We ran HSE06 on Ba4As2S in Fd-3m and found that its formation enthalpy is -1.48 eV atom⁻¹.
When Sr3As2P in #189 is calculated with MACE-MPA-0 (machine-learned potential), the bulk modulus B is 42 GPa.
We ran HSE06 on the (101) surface of Co3PdNi2 in P4/mmm (9.8 Å film) and found that its calculated Eg is 0.00 eV.
When Y2TeSe2 in #12 is calculated with LDA, the calculated Eg is 0.28 eV.
We ran r²SCAN on a neutral V(O) center (next to 1 Ca, 1 Mg and 2 Sc) in CaMgSc4O8 in #160 (28-atom host supercell) and found that its average outward relaxation of the first-neighbor shell around the defect is 0.018 angstrom and its maximum host-atom displacement is 0.062 angstrom.
We ran PBEsol0 on Si4SOSe6 in #8 and found that its calculated Eg is 3.72 eV.
When Cd2Hg3Se2TeS2 in #6 is calculated with mBEEF, the mixing enthalpy with respect to R3m Cd2Hg3Se2Te3 and R3m Cd2Hg3Se2S3 is 21.43 meV/atom.
When a (10-11) slab of Nb6Ni7 mu phase (t_film = 4.1 Å) is calculated with PBEsol, the vacuum work function is 4.23 eV.
We ran r²SCAN on a (10-10) slab of ScCo2 in #194 (t_film = 4.1 Å) and found that its spin polarisation near the Fermi level is -15.35 % and its maximum spin magnetic moment on a single atom is 1.839 Bohr magnetons.
We ran HISS on a (11-20) slab of Ti2PtNiAl2 in #187 (t_film = 8.7 Å) (remark: doubtful: it includes the strain energy of another functional's geometry) and found that its γ_surf is 2.19 J m-2.
When a C(O) center (next to 2 Ga and 1 Ta) in wolframite-type gallium orthotantalate in #13 (x_C = 12.5%) is calculated with r2SCAN+rVV10, the calculated maximum gap around the Fermi energy is 2.023 eV and the calculated ε(lowest unoccupied) − ε(highest occupied) is 2.023 eV. As measured, undoped GaTaO4 (P2/c) has a band gap of 4.61 eV (powder, diffuse reflectance).
When Be substituting for Ga in B2 CoGa in Pm-3m (1 in 16) is calculated with r²SCAN, the DOS within ~0.4 eV of EF is 0.507 states/eV per atom.
We ran MS0 on a Ga(Sb) center in tetradymite-type Sb2SeTe2 (site fraction 1/14) (remark: doubtful: it includes the strain energy of another functional's geometry) and found that its substitution energy is 0.03 eV.
When Cu substituting for Pd (next to 4 In, 6 Pd and 4 Zn) in Pd3ZnIn2 in P4/mmm (1 in 12) is calculated with PBEsol, the DOS within ~0.4 eV of EF is 0.355 states/eV per atom.
When a Cd(Si) center in 3C-carborundum in #216 (site fraction 1/27) is calculated with r2SCAN+D3(BJ)-ATM, the cell spin magnetic moment is 2 Bohr magnetons and the maximum spin magnetic moment on a single atom is 0.198 Bohr magnetons.
We ran r2SCAN+D3(BJ)-ATM on a Sc(Y) center in MgYAu4Zn2 in #166 (site fraction 1/4) and found that its substitution energy is 0.47 eV.
When ZnGePAs in #24 is calculated with PBEsol, the volume per atom is 21.1 A^3/atom.
We ran PET-OMat-S (machine-learned potential) on PdNi3 in C2/m and found that its bulk modulus B is 189 GPa.
We ran DD-RSH-CAM on a Ba(Rb) center in Rb2KVOF5 in #107 (site fraction 1/6) (remark: doubtful) and found that its calculated maximum gap around the Fermi energy is 3.769 eV.
We ran r²SCAN on an Ir(Co) center (site 1 of 2) in Co2NiCuAl4 in #25 (site fraction 1/8) and found that its a is 2.840 angstrom, its length of lattice vector b is 4.088 angstrom, its c-axis lattice parameter is 8.216 angstrom, its ⟨d⟩ from the doped site to its 8 NNs is 2.540 angstrom and its ΔV_atom/V_atom is 1.372 %.
We ran r²SCAN on a (010) slab of Bi2AsS2 in #12 (t_film = 8.1 Å) and found that its γ_surf is 0.57 J m-2.
When a neutral Zn(In) center in YZnIn2 in #123 (32-atom host supercell) is calculated with r²SCAN, the DOS within ~0.4 eV of EF is 0.367 states/eV per atom.
We ran rVV10 on a free-standing 2D crystal of InClBr2 in #1 (2-layer-thick film) and found that its E_vac − E_VBM is 7.38 eV.
When a neutral Al interstitial in Ga5AlSb6 in Pm (24-atom cell) is calculated with optB88-vdW, the calculated maximum gap around the Fermi energy is 0.339 eV and the calculated ε(lowest unoccupied) − ε(highest occupied) is 0.000 eV.
We ran PBEsol on the (010) surface of CaYRhGa in Amm2 (8.1 Å film) and found that its vacuum work function is 3.07 eV.
We ran HISS on a (11-20) slab of CaMg5As4 in #164 (t_film = 8.6 Å) (remark: doubtful: it includes the strain energy of another functional's geometry) and found that its γ_surf is 0.86 J m-2.
When a neutral Ge-on-Mn antisite in Cu2MnGeS4 in Pmn21 (32-atom cell) is calculated with r²SCAN, the cell spin magnetic moment is 15 Bohr magnetons and the maximum spin magnetic moment on a single atom is 4.304 Bohr magnetons.
When a (110) slab of CeAl in #63 (t_film = 8.6 Å) is calculated with PBEsol+SOC, the DOS within ~0.2 eV of EF is 3.123 states/eV per atom, the maximum spin magnetic moment on a single atom is 0.897 Bohr magnetons and the largest magnitude of the atomic orbital moment μL is 0.493 Bohr magnetons.
When Cl substituting for Se (site 1 of 6) in Cs2ZnP2Se6 in P-1 (1 in 24) is calculated with PBEsol, the cell spin magnetic moment is 1 Bohr magnetons and the maximum spin magnetic moment on a single atom is 0.197 Bohr magnetons.
We ran vdW-DF2 on a (001) slab of Ba8AuIn2 in #12 (t_film = 15.1 Å) and found that its calculated Eg is 0.00 eV.
When a neutral Si(Ni) center in orthorhombic TiNiSi (24-atom host supercell) is calculated with r²SCAN, the DOS within ~0.4 eV of EF is 0.541 states/eV per atom.
When CsKO8Cl2 in #166 is calculated with SevenNet-l3i5 (machine-learned potential), the bulk modulus B is 13 GPa.